| compound | space group | case | theory | remark | result | measured |
|---|---|---|---|---|---|---|
| β-Fe₂PO₅ | I4₁/amd, No. 141 | - | DFT (r2SCAN) | - | density of states within about 0.4 eV of the Fermi level 0.141 states/eV per atom; largest spin moment on one atom 3.899 μB | Fe2PO5 (Pnma): ordered moment 4.22 μB (for Fe, the larger of two iron sites, at 12.1 K) |
| Pt2Re2S7Se | P3m1 | - | PBE+D3(BJ) | - | density of states within about 0.4 eV of the Fermi level 0.746 states/eV per atom; spin polarisation near the Fermi level 0.76 %; largest spin moment on one atom 0.110 μB | - |
| NbSi₅C₆ | P3m1, No. 156 | - | DFT (r2SCAN) | - | density of states within about 0.4 eV of the Fermi level 0.182 states/eV per atom | - |
| Co | I-43m | - | DFT (LDA) | - | density of states within about 0.4 eV of the Fermi level 1.102 states/eV per atom; spin polarisation near the Fermi level -55.45 %; largest spin moment on one atom 1.691 μB | Co (P63/mmc): ordered moment 1.72 μB (for Co, 0 K, neutron diffraction) |
| CsLaBi₂O₇ (cesium lanthanum bismuth oxide) | P4/mmm, No. 123 | - | WC | doubtful | density of states within about 0.4 eV of the Fermi level 0.131 states/eV per atom | - |
| HfTi₃Si₄ (hafnium titanium silicide) | Pm, No. 6 | Pm configuration, 30% heteroatomic pairs | DFT-PBE | - | density of states within about 0.4 eV of the Fermi level 0.402 states/eV per atom; energy relative to the P21/m order -3.802 meV/atom | - |
| CrGa4 | C2/m | -2% biaxial strain in the (001) plane | DFT-PBEsol | - | density of states within about 0.4 eV of the Fermi level 0.496 states/eV per atom; largest spin moment on one atom 2.368 μB | - |
| Hf₂TiVO₈ (hafnium titanium vanadium oxide) | P2, No. 3 | - | DFT-PBEsol | doubtful | density of states within about 0.4 eV of the Fermi level 0.276 states/eV per atom; spin polarisation near the Fermi level 97.12 % | - |